Calculated properties

At the DFT-LDA level, NiPd (space group Pm3̄m) shows a density of states within about 0.2 eV of the Fermi energy of 1.629 states/eV per atom, an avg. Fermi velocity vF of 3.101 10⁵ m/s and a largest single-site spin moment (m_max) of 0.000 μB.
At the SevenNet-0+D3(BJ) (machine-learned potential) level, YScInN3 (space group Cmmm) shows a formation enthalpy of -1.28 eV atom⁻¹.
According to MACE-MPA-0 (machine-learned potential), Mg₃Pd₃As₄ (space group P4̄3m) has a formation enthalpy of -0.32 eV atom⁻¹.
At the r2SCAN meta-GGA level, an ultrathin sheet of WMoS₄ (-1% uniaxial strain in its plane, at right angles to a shortest lattice vector) (remark: doubtful) shows an orientationally averaged effective hole mass (harmonic average) of 0.468 m0.
At the PET-MAD-S 1.6 (machine-learned potential) level, BaZrSb₆ (space group C2/m) (-2.4% biaxial strain in the (001) plane) shows a strain-induced change in total energy of 6.339 meV/atom and a mean in-plane stress (negative in compression) of -1.307 GPa.
According to PBE+D3(BJ), 1T-PtSe2 (space group P-3m1) (+2% biaxial strain in the (0001) plane) has a mean atomic volume of 20.0 Å³/atom. In the lab, unstrained PtSe2 (P-3m1) shows a volume of 20.18 Å³/atom (diffraction).
At the PBEsol+U level, Sr₂CaTi₂O₇ (space group I4mm) shows a calculated Eg^dir of 2.571 eV.
According to rev-vdW-DF2, Hf3S4Se2 (space group P-3m1) (-1% biaxial strain in the (0001) plane) has a strain-induced change in total energy of 2.382 meV/atom and a mean in-plane stress (negative in compression) of -1.589 GPa.
At the DFT (PBE) level, cubic perovskite SrNbO3 (space group Pm-3m) shows a density of 5.660 g/cm3, a mean distance to the closest neighbouring atom of 2.200 Å, a unit-cell edge length a of 4.063 Å and a ⟨d⟩ from the Nb site to its 6 NNs of 2.031 Å. As measured, SrNbO3 (Pm-3m) has a = 4.02 Å (cubic perovskite).
At the DFT (PBE) level, CaB₂SnO₆ (space group R3̄) (remark: doubtful) shows an orientationally averaged effective hole mass (harmonic average) of 2.643 m0.
According to MACE-MPA-0 (machine-learned potential), 9R-barium metagermanate has a lowest optical-branch frequency at the BZ center (negative for an imaginary mode) of 70.38 1/cm.
At the r2SCAN+D4 level, InGaS₂ (space group R3m) shows a CBM effective mass of 0.19 m0.
According to DFT-LDA, hexagonal indium mononitride has a mean atomic volume of 15.3 Å³/atom. Measurements on it find a volume of 15.39 Å³/atom (diffraction).
According to DFT (PBE), ditantalum pentoxide (space group Cm) (+1.5% uniaxial strain along [001]) has a CBM effective mass of 2.30 m0.
At the r2SCAN meta-GGA level, La2NiO4 (space group Fmmm) (+4.5% shear strain between [110] and [001]) shows a calculated energy gap of 1.26 eV. In experiments on unstrained La2NiO4 (phase not stated), the optical gap is 4.0 eV (charge-transfer gap, approximate).
At the DFT (PBE) level, calcium metavanadate (space group C2/m) shows a static relative permittivity of 11.6. Experiment gives it a static permittivity of 10.2 (monoclinic, ceramic, microwave frequency, 95.5% dense).
At the MACE-MPA-0+D3(BJ) (machine-learned potential) level, WMo3S8 (space group Pmm2) shows a compression modulus of 74 GPa.
At the DFT (PBEsol) level, Sr2HfTiO6 (space group P4/m) shows a CBM effective mass of 0.64 m0.
According to DFT (PBEsol), Li₄SrP₂ (space group R3̄m) has a unit-cell edge length a of 4.250 Å, a cell length c of 23.25 Å, a density of 2.429 g/cm3 and a mean distance to the closest neighbouring atom of 2.584 Å.
According to PBE0, rock-salt CsCl (space group Fm-3m) has a calculated Eg^dir of 6.837 eV. Experimentally, CsCl (CsCl type, Pm-3m) has a band gap of 8.3 eV (mostly low-temperature values).
At the r2SCAN+rVV10 level, lead(II) tellurite (space group P2₁/m) (-2% uniaxial strain along [010]) shows a calculated energy gap of 2.64 eV.
At the DFT (PBE) level, SnSiGe₂ (space group P3m1) (+3% uniaxial strain along [1-100]) shows a strain averaged over the two transverse directions of -0.633 %.
According to MACE-MPA-0 (machine-learned potential), PdCr₂RuP₄ (space group P3̄m1) has a formation enthalpy of -0.41 eV atom⁻¹.
At the PBEsol+D4 level, Zn3In2O6 (space group P3m1) shows a calculated Eg^dir of 0.548 eV. Measurements on Zn3In2O6 (lamellar, wurtzite-type ZnO slabs interspersed with InO3 lamella, R-3m) find a band gap of 2.6 eV.